Calculated properties

Mg4MnCd3S4Te4 (Cm), +4.5% uniaxial strain along [010], other dimensions held
functional: DFT-PBEsol
electron effective mass m*: 0.17 mₑ

Al4Si2SeS (P1)
functional: PET-OMAD-S (machine-learned potential)
isotropic aggregate VS: 3.379 km/s
θD from elastic constants: 397.9 K

Ba2FeNi3P8 (P-4m2)
functional: DFT-PBEsol
DOS within ~0.4 eV of EF: 0.497 states/eV per atom
near-EF spin polarization: -5.29 %
largest atomic spin magnetic moment: 0.630 μ_B

TaVW2 (Fm-3m)
functional: PET-MAD-S 1.6 (machine-learned potential)
average volume per atom: 16 Å^3/atom

Sr2ZnH6 (I4/mmm)
functional: TPSS
remark: doubtful: it includes the strain energy of another functional's geometry
ΔHf: -0.4 eV atom⁻¹

NiPtCu6 (P4/mmm)
functional: DFT-PBEsol
ΔHf: -0.1 eV atom⁻¹

Nb (Im-3m), +5.4% shear strain between [110] and [001]
functional: DFT-r2SCAN
theoretical energy gap: 0.0 eV
expt.: unstrained Nb (Im-3m): band gap = 0 eV (a metal, no gap)

BaSnO3 (R-3), at 15 GPa
functional: DFT-HSE06
average volume per atom: 14 Å^3/atom
expt.: BaSnO3 (Pm-3m) at ambient pressure: volume = 13.87 Å³/atom (diffraction)

Ga2TeS (P-3m1), P-3m1 order with 17% unlike pairs
functional: r²SCAN+D3(BJ)
average volume per atom: 26 Å^3/atom

AgCu3Al3 (R3m)
functional: MACE-MPA-0 (machine-learned potential)
bulk modulus B0: 102 GPa

Mg2TiO4 (P-3m1)
functional: BLYP
directional harmonic mean hole mass ⟨1/mh*⟩⁻¹: 2.696 mₑ

Pd2InPb3 (Fmm2)
functional: DFT-HSE06
average volume per atom: 23 Å^3/atom